Calculated properties

B19 TiAu [Pmma], at 7.5 GPa; PBEsol; density of states within about 0.2 eV of the Fermi level 0.923 states/eV per atom; mean Fermi velocity 3.375 10⁵ m/s; spin polarisation near the Fermi level 5.13 %; largest spin moment on one atom 0.369 μB [experiment: TiAu (Pmma): ordered moment = 0.15 μB (for Ti, at 2 K, by neutron diffraction, on a polycrystal)]
As4S3Te3, sheet, -1.5% biaxial strain in its plane; r2SCAN (remark: doubtful); electron affinity 5.00 eV
monoclinic MoTaNb2W4 [C2/m]; PBEsol; formation energy -0.09 eV per atom
triclinic C10H4Cl5NO2S [P-1], uniaxial strain ∥ [001]: -3%, transverse dimensions constant; r2SCAN+D3(BJ); energy relative to the unstrained cell 0.918 meV/atom; uniaxial stress, positive in tension -0.665 GPa
hexagonal Hf3TiP4 [P-6m2], P-6m2-type order, 50% pairs of dissimilar atoms; PET-OMAD-S (machine-learned potential); shear modulus (Hill average) 80.75 GPa; Young's modulus (Hill average) 204.6 GPa; highest zone-centre vibration of the computed cell 404.2 cm⁻¹; energy relative to the P3m1 order -0.075 meV/atom; Poisson's ratio (Hill average) 0.267; longitudinal speed of sound in a polycrystal 5.407 km/s
monoclinic C16H6S6 [C2/c], 3 GPa; rVV10; lowest optical phonon at the zone centre (negative if imaginary) 40.18 cm⁻¹
ZrInSn [Cmcm]; PBEsol; density of states within about 0.2 eV of the Fermi level 0.503 states/eV per atom
tetragonal Zr3GeO8 [I-42m], shear strain of +1.2% between the [001] and [110] directions; PBEsol; energy relative to the unstrained cell 0.160 meV/atom; shear stress 0.389 GPa
hexagonal Ni3AuAl2 [P6/mmm]; PBEsol; volume 14.3 Å³ per atom
monoclinic CrAuSe4 [P2/m], ↑↑ spin arrangement; PBEsol; lattice constant a 4.937 Å; lattice constant b 3.699 Å; lattice constant c 6.982 Å; density 7.358 g/cm³; mean distance to the nearest neighbour 2.479 Å
pseudocubic Si3P4 [P-43m]; PBEsol; bulk modulus 74 GPa
zinc metasilicate ilmenite, uniaxial strain ∥ [0001]: +3.6%, transverse dimensions constant; MACE-MPA-0+D3(BJ) (machine-learned potential); energy relative to the unstrained cell 9.757 meV/atom; uniaxial stress, positive in tension 9.042 GPa